LaYCN2O2 (P3m1); DFT-PBEsol (remark: doubtful); electron effective mass 1.47 m_e
SrScAu2Ga2 (P-3m1); DFT-r2SCAN; lowest zone-centre optic mode frequency (negative when imaginary) 63.54 cm⁻¹
Ta2MoSi (Ama2); PET-MAD-S 1.6 (machine-learned potential); bulk modulus B0 184 GPa
Ga3BN2P2 (P3m1), on the lattice of Al3BN2P2; vdW-DF-cx; density of states within about 0.2 eV of the Fermi energy 0.057 states/eV per atom
rock-salt GaTe (Fm-3m), +0.75% biaxial strain in the (001) plane; DFT-HSE06; density of states within about 0.2 eV of the Fermi energy 0.395 states/eV per atom; mean carrier speed at the Fermi energy 11.26 10⁵ m/s; elastic strain energy -0.472 meV atom⁻¹; average in-plane stress (tensile positive) -0.088 GPa
ScInS2 (R-3m); TM; electron effective mass 0.81 m_e
ordered PbSe0.5Te0.5 (R-3m); DFT-r2SCAN (remark: without LO-TO splitting); ω_max(Γ) 140 cm⁻¹
KNaLiVTe4 (I-4); DFT-HSE06; theoretical direct gap Eg,dir 1.300 eV
In2Al5As6Bi (R3m); DFT-PBEsol; density of states within about 0.4 eV of the Fermi energy 0.136 states/eV per atom
LaCo2B2 (I4/mmm), -3% biaxial strain in the (001) plane; DFT-PBEsol (remark: without LO-TO splitting); ω_max(Γ) 640 cm⁻¹
AuSn2Sb (R-3m), +2% biaxial strain in the (0001) plane; DFT-PBEsol; volume per atom 25 Å3/atom
NaAgSe (Cmme); DFT-PBEsol (remark: without LO-TO splitting); ω_max(Γ) 248 cm⁻¹
TaTi2Mo9 (Immm); vdW-DF-C09 (remark: doubtful: it includes the strain energy of another functional's geometry); E_mix (ref. TiMo3 and TaMo3, both Immm) -2.733 meV atom⁻¹
IrPdCuGa (F-43m); optPBE-vdW (remark: without LO-TO splitting); ω_max(Γ) 199 cm⁻¹
TaNb2Mo2Rh (I4mm), at 8 GPa; DFT-r2SCAN (remark: without LO-TO splitting); ω_max(Γ) 275 cm⁻¹
ordered SnS0.75Te0.25 (C2/m); DFT-r2SCAN; volume per atom 26 Å3/atom
Cu3Au-type Mn3Ge, +2.4% uniaxial strain along [001]; DFT (LDA); density of states within about 0.2 eV of the Fermi energy 1.394 states/eV per atom; mean carrier speed at the Fermi energy 1.387 10⁵ m/s; spin polarization around the Fermi energy -34.65 %; largest local magnetic moment (spin contribution) 2.312 μB; vs experimental value: unstrained Mn3Ge (Pm-3m): ordered moment = 0.87 μB (powder, for Mn, saturation magnetisation per Mn)
Ti2Ru3Al (P4/mmm); DFT-PBEsol; electrical resistivity at 300 K 10 uOhm cm
ordered KTa0.5Nb0.5O3 (Imm2); WC; volume per atom 13 Å3/atom
Ba2Cu3Ag (Cm); DFT-r2SCAN; theoretical band gap Eg 0.0 eV
ordered Ba0.5Ca0.5InAlTe4 (P422); DFT-r2SCAN; hole effective mass (harmonic mean over directions) 0.625 m_e; highest phonon frequency at q = 0 for the cell used in the calculation 323.3 cm⁻¹; E_mix (ref. BaInAlTe4 and CaInAlTe4, both P4/nbm) 3.152 meV atom⁻¹
BaScSiF (P4/nmm), +0.75% biaxial strain in the (100) plane; MACE-MPA-0 (machine-learned potential); lowest zone-centre optic mode frequency (negative when imaginary) 58.33 cm⁻¹
zircon-type LuPO4 (I41/amd); DFT-r2SCAN; unit-cell parameter a 6.798 Å; unit cell dimension c 5.964 Å; crystal density 6.506 g cm⁻³; mean nearest-neighbor separation 1.658 Å; mean interatomic distance between lutetium and its 8 nearest neighbouring atoms 2.306 Å; vs experimental value: a = 6.792, c = 5.954 Å (zircon), density = 6.53 g/cm³
Mg2CuAlSe4 (I-42m), -1.5% biaxial strain in the (100) plane; DFT-HSE06; theoretical direct gap Eg,dir 2.746 eV; elastic strain energy 2.128 meV atom⁻¹; average in-plane stress (tensile positive) -0.952 GPa
ordered Hf0.5Ti0.5O3 (Pm); HSE06+D3(BJ); volume per atom 11 Å3/atom
Mn2C (Pnnm); HISS (remark: doubtful); net magnetic moment μ 2.1 μ_B/atom
barium aluminate (P6_322); DFT-HSE06; theoretical direct gap Eg,dir 5.765 eV; vs experimental value: BaAl2O4 (P63): band gap = 5.8 eV (approximate)
Na3SeF (Pm-3m); DFT-PBEsol; volume per atom 18 Å3/atom
ordered AuSn0.25Ge0.75As (P1); B1WC (remark: doubtful: it includes the strain energy of another functional's geometry); E_mix (ref. AuSnAs and AuGeAs, both C2) 7.537 meV atom⁻¹
two-layer pseudowollastonite (calcium metasilicate), +1.2% uniaxial strain along [001]; DFT-PBEsol; volume per atom 13 Å3/atom; vs experimental value: unstrained CaSiO3 (C2/c): volume = 13.27 Å³/atom (diffraction)
PbSnS2 (Amm2); r2SCAN+rVV10; unit-cell parameter a 4.146 Å; b 4.101 Å; unit cell dimension c 11.64 Å; crystal density 6.546 g cm⁻³; mean nearest-neighbor separation 2.636 Å; vs experimental value: PbSnS2 (teallite, GeS type, Pnma): density = 6.501 g/cm³ (298 K, X-ray diffraction)
ordered Ga0.75Al0.25As0.25Sb0.75 (Pmm2); DFT-PBEsol; GH 33.14 GPa; Young's modulus (Voigt–Reuss–Hill average) 83.13 GPa; Voigt-Reuss-Hill Poisson ratio ν_VRH 0.254; empirical-model Hv 5.005 GPa; longitudinal wave speed cL in a polycrystal 4.402 km/s